{"formula": "CaAuAl", "sg": "P4/nmm", "xc": "r²SCAN", "volume [Å³ per atom]": 22.1}
{"formula": "NbTaAsP", "sg": "No. 8", "xc": "PBEsol", "volume [Å³ per atom]": 16.3}
{"formula": "Cd2Cu4Ge2SeSTe6", "sg": "No. 8", "xc": "r²SCAN", "volume [Å³ per atom]": 26.7}
{"formula": "Al4PAsSb2", "sg": "Amm2", "xc": "r²SCAN", "volume [Å³ per atom]": 25.4}
{"formula": "CoNbTi2Hf3Sb2", "sg": "No. 38", "xc": "HSE12s", "volume [Å³ per atom]": 18.9}
{"formula": "CmAs", "sg": "No. 225", "xc": "r²SCAN", "volume [Å³ per atom]": 25.9}
{"formula": "AuBa2As", "sg": "No. 225", "xc": "PBE0-1/3", "volume [Å³ per atom]": 31.9}
{"formula": "Al4GaPSb4", "sg": "No. 44", "xc": "PET-MAD-S 1.6 (machine-learned potential)", "volume [Å³ per atom]": 27.4}
{"formula": "RaRhF6", "sg": "R-3m", "xc": "r²SCAN", "volume [Å³ per atom]": 15.3}
{"formula": "silver indium selenide (AgInSe2)", "sg": "No. 160", "observed": "AgInSe2 (I-42d): volume = 27.27 Å³/atom (diffraction)", "xc": "MACE-MPA-0 (machine-learned potential)", "volume [Å³ per atom]": 29.2}
{"formula": "Al2AgPd6", "sg": "No. 69", "xc": "MACE-MPA-0 (machine-learned potential)", "volume [Å³ per atom]": 15.3}
{"formula": "OsK2CsO4", "sg": "No. 119", "xc": "MACE-MPA-0 (machine-learned potential)", "volume [Å³ per atom]": 20.7}
{"formula": "Ca4Au2Ge", "sg": "R-3m", "xc": "MACE-MPA-0 (machine-learned potential)", "volume [Å³ per atom]": 27.3}
{"formula": "K2HfH6", "sg": "P-62m", "xc": "SevenNet-l3i5 (machine-learned potential)", "volume [Å³ per atom]": 12.4}
{"formula": "Cd2GeSiP4", "sg": "No. 82", "xc": "LDA", "volume [Å³ per atom]": 21.0}
{"formula": "Ba5As2P", "sg": "No. 40", "xc": "PBEsol", "volume [Å³ per atom]": 35.7}